DFT results

| crystal | space group | system | expt. | functional | remark | result |
|---|---|---|---|---|---|---|
| SrMg3SnN4 | Cm | neutral Mg vacancy (site 3 of 3), 27-atom cell, from the pure elements | - | r2SCAN | - | E_form 6.06 eV |
| SnVHf2Se8 | P2/m, monoclinic | nanosheet, 2 monolayers | - | rVV10 | not the ground state | cleavage energy 0.37 J/m² |
| Ba2V2O7 | C2/m | - | Ba2V2O7 (P-1): band gap 3.09 eV (powder, UV-visible absorption edge) | HSE06 | - | theoretical bandgap energy 5.01 eV |
| MgCoO3 | R-3 | - | - | HSE06 | - | theoretical bandgap energy 2.40 eV |